DFT results

MnHgCl2 [C2/m] was studied in PBEsol, where its mean atomic volume equals 25.5 Å^3/atom. Within HISS, BeZn4S5 [I-4m2, tetragonal] is found to have a mean atomic volume of 18.4 Å^3/atom. NbAgCu4 [F-43m, cubic] was studied in MS-B86bl, where its mean atomic volume equals 13.2 Å^3/atom. Within mBEEF, Ti2Ru3Al [P4/mmm] is found to have a mean atomic volume of 13.9 Å^3/atom. 4H-Ag [P63/mmc] was studied in HISS, where its mean atomic volume equals 17.8 Å^3/atom. In experiments on it, the volume is 18.04 Å³/atom (diffraction). BaRhSiO6 [P312, trigonal] was studied in HSE12s, where its mean atomic volume equals 13.4 Å^3/atom. Within HSE06, ZrPSe [Immm, orthorhombic] is found to have a mean atomic volume of 19.0 Å^3/atom. SnSi3 [P-4m2] (at 2 GPa) was studied in HSE12, where its mean atomic volume equals 22.6 Å^3/atom. Within r2SCAN, CuAgCl2 [P-4m2, tetragonal] is found to have a mean atomic volume of 22.5 Å^3/atom. PbHg2MgTe3S [P1, triclinic] was studied in PET-MAD-S 1.6 (machine-learned potential), where its mean atomic volume equals 33.7 Å^3/atom. Within r2SCAN, LuCoPO [P4/nmm, tetragonal] ((001)-plane biaxial strain: +0.75%) is found to have a mean atomic volume of 13.9 Å^3/atom. Lu6In3PN2 [C2/m, monoclinic] was studied in r2SCAN+SOC, where its mean atomic volume equals 20.8 Å^3/atom. CdAl4Sb4Se [R3m, rhombohedral] was studied in r2SCAN, where its mean atomic volume equals 29.3 Å^3/atom. Within PBEsol, TeSe3O [P1, triclinic] ((010)-plane biaxial strain: -1%) is found to have a mean atomic volume of 23.7 Å^3/atom. Within r2SCAN, ordered Mg0.8Zn0.2Se [R3m, rhombohedral] (-1.5% [1-100] uniaxial strain) is found to have a mean atomic volume of 25.4 Å^3/atom. Within r2SCAN, GaAlNAs [P222_1, orthorhombic] is found to have a mean atomic volume of 16.0 Å^3/atom. HfZrTa2Si2 [Fmm2, orthorhombic] was studied in r2SCAN+SOC, where its mean atomic volume equals 17.2 Å^3/atom. Within PBEsol, 2-MnP4 [P-1] (+1% biaxial strain in the (010) plane) is found to have a mean atomic volume of 14.4 Å^3/atom. As measured, unstrained MnP4 (P-1) has a volume of 14.61 Å³/atom (diffraction). Cd6SSe2Te3 [P3m1, trigonal] was studied in Stillinger-Weber (force field), where its mean atomic volume equals 30.2 Å^3/atom. Within Tersoff (force field), ordered Ge0.375Si0.625 [R3m, rhombohedral] is found to have a mean atomic volume of 21.0 Å^3/atom. Within B1WC, TlAuI2 [C2/m, monoclinic] is found to have a mean atomic volume of 39.7 Å^3/atom. Within rigid-ion Morse (force field), Ca2SnO4 [Pbam, orthorhombic] (pressure: 6 GPa) is found to have a mean atomic volume of 12.6 Å^3/atom. When Ca2SnO4 (Pbam) at ambient pressure is measured, the volume is 13.02 Å³/atom (diffraction). In3GaP2Sb2 [C2, monoclinic] was studied in PBEsol, where its mean atomic volume equals 28.1 Å^3/atom. Within PET-MAD-S 1.6 (machine-learned potential), HfZrO4 [I-4m2] is found to have a mean atomic volume of 14.2 Å^3/atom.